Simulation summary

In the lab, FePO4 (P3121) shows a volume of 13.62 Å³/atom (173 K, diffraction). FePO<sub>4</sub> (iron phosphate) in I-43d, No. 220 was studied in r2SCAN+U, where its average volume per atom equals 16.5 Å³/atom.

As measured, Rb2MoO4 (C2/m) has a density of 3.85 g/cm³. Rb<sub>2</sub>MoO<sub>4</sub> (rubidium molybdate) in R3m, No. 160 was studied in r2SCANh, where its theoretical smallest direct band-gap energy E<sub>g</sub>,dir equals 5.62 eV and its theoretical density equals 3.24 g/cm3.

Ni<sub>2</sub>NbSi<sub>2</sub> in I4/mmm, No. 139 (compare: mixture) was studied in BEEF-vdW, where its BEEF-vdW formation energy equals -0.556 eV atom⁻¹, its σ(ΔE<sub>f</sub>) over the BEEF-vdW ensemble equals 0.147 eV atom⁻¹, its spread in the energy relative to the mixture of competing phases equals 22 meV atom⁻¹ and its fraction of the ensemble in which it is lower in energy than the mixture of competing phases equals 1 %.

Within DFT (r2SCAN), NaMn4O8 in I4/m is found to have an average volume per atom of 10.4 Å³/atom.

Within r2SCAN+rVV10, Gd2(CN2)3 in C2/m is found to have a total magnetic moment per atom of 0.00 μB/atom.

Within r2SCAN+rVV10, PbICl in P4/nmm (gap: HSE06, wavelength: 589, thickness: 500) is found to have a theoretical E<sub>P</sub> at the smallest direct gap of 0.00 eV.

Within DFT (r2SCAN), Au<sub>2</sub>BaSe<sub>2</sub> in Fmmm, No. 69 is found to have a theoretical density of 8.55 g/cm3, a formation energy with respect to competing phases of 52 meV atom⁻¹ and an energy of cohesion of 3.75 eV atom⁻¹.

Ni3Hg2S2 in I213 was studied in DFT (r2SCAN), where its formation energy per atom equals -0.20 eV atom⁻¹.

GaGe<sub>2</sub> in P4<sub>2</sub>/ncm, No. 138 was studied in DFT (r2SCAN), where its average volume per atom equals 23.3 Å³/atom.

WNiN<sub>2</sub> in P6<sub>3</sub>/mmc, No. 194 was studied in r2SCAN+rVV10, where its maximum local moment m<sub>max</sub> equals 1.37 Bohr magnetons, its saturation magnetic polarisation J<sub>s</sub> equals 0.00 T, its spin polarization ratio at the Fermi energy (absolute value) equals 0.0 % and its energetic preference for ferromagnetism over the lowest-lying alternative ordering equals -97 meV per magnetic atom.

TlMnO(OH)3 in P1 was studied in r2SCAN+U+rVV10, where its average volume per atom equals 10.8 Å³/atom.

Within an independent-particle absorption spectrum (r2SCAN+rVV10, shifted to HSE06's gap), SnLiTeI in P4/mmm, No. 123 (gap: HSE06, wavelength: 589, thickness: 500) is found to have a theoretical offset of the absorption edge above E<sub>g</sub> of 0.03 eV, a polarization anisotropy of the absorption onset of 0.37 eV, a linear absorption coefficient at a wavelength of 589 nm of 77.69 per μm, a maximum theoretical power conversion efficiency (PCE) of a solar absorber layer 500 nm thick of 12.2 % and a Δn(589 nm) of 1.662.

TlSnSbO6 in P42nm was studied in r2SCAN+rVV10, where its total magnetic moment per atom equals 0.00 μB/atom.

LaOF (lanthanum oxyfluoride) in Pnma, No. 62 was studied in DFT (r2SCAN), where its theoretical smallest direct band-gap energy E<sub>g</sub>,dir equals 5.18 eV.

Si(CN<sub>2</sub>)<sub>2</sub> (silicon dicarbodiimide) in P-4n2, No. 118 was studied in DFT (r2SCAN), where its average volume per atom equals 17.6 Å³/atom.

Within DFT (r2SCAN), LiTaN2 in P3m1 is found to have an average volume per atom of 11.1 Å³/atom.

Within DFT (r2SCAN), LiLu2NS2 in P-3m1 is found to have an average volume per atom of 16.8 Å³/atom.

HgYCsO<sub>3</sub> in Cmcm, No. 63 was studied in an optimally tuned hybrid with spin-orbit coupling, where its theoretical bandgap energy equals 4.33 eV.

Y2MgAs2 in P4/mbm was studied in DFT-PBE, where its theoretical density equals 5.15 g/cm3, its energy of cohesion equals 4.29 eV atom⁻¹ and its DOS at the Fermi level equals 0.11 per eV per atom.

Within hybrid DFT (HSE06), Pt<sub>3</sub>TeBr<sub>4</sub>Cl<sub>2</sub> in Pm, No. 6 is found to have a theoretical bandgap energy of 1.65 eV.

Within hybrid DFT (HSE06), AlNaSiO<sub>4</sub> in P-6, No. 174 is found to have a theoretical smallest direct band-gap energy E<sub>g</sub>,dir of 6.96 eV.

Ni<sub>2</sub>Nb in I4/mmm, No. 139 was studied in DFT (r2SCAN), where its average volume per atom equals 13.0 Å³/atom.

Within BEEF-vdW, SrNaSb in P-62m, No. 189 is found to have a total magnetic moment per atom of 0.00 μB/atom.

Within hybrid DFT (HSE06), Al<sub>4</sub>HfC<sub>4</sub> in P-3m1, No. 164 is found to have a theoretical bandgap energy of 0.45 eV.

Within r2SCAN+rVV10, Ni<sub>2</sub>KTe<sub>2</sub> in I4/mmm, No. 139 (NM calculation) is found to have a formation energy per atom of -0.44 eV atom⁻¹.

CuBi<sub>2</sub>RbTeSe<sub>3</sub> in Cmcm, No. 63 was studied in r2SCAN+rVV10, where its shear elastic modulus equals 14 GPa and its Young modulus equals 38 GPa.

Within DFT-PBE, Be2NiTm in Cmcm is found to have an average volume per atom of 14.1 Å³/atom.

Lu<sub>2</sub>PbF<sub>8</sub> in C2/m, No. 12 was studied in DFT (r2SCAN), where its formation energy per atom equals -3.90 eV atom⁻¹.

Ba<sub>2</sub>Fe<sub>2</sub>O<sub>5</sub> (dibarium ferrite) in Pmma, No. 51 (transition: Néel) was studied in r2SCAN linear response, where its θ<sub>CW</sub> (linear response) equals -1121 K, its magnon bandwidth from linear-response theory equals 150 meV and its spin-wave velocity v<sub>sw</sub> from linear-response theory equals 45.5 km/s.

Within DFT-PBE, GeSi<sub>3</sub>O<sub>8</sub> in P-4, No. 81 is found to have a total magnetic moment per atom of 0.00 μB/atom.

Within DFT-PBE, V<sub>4</sub>TiHf in F-43m, No. 216 is found to have a theoretical density of 7.59 g/cm3, a formation energy with respect to competing phases of 67 meV atom⁻¹, an energy of cohesion of 5.47 eV atom⁻¹ and a DOS at the Fermi level of 2.64 per eV per atom.

Ti3HgB2F2 in P3m1 was studied in r2SCAN+rVV10, where its formation energy per atom equals -1.61 eV atom⁻¹.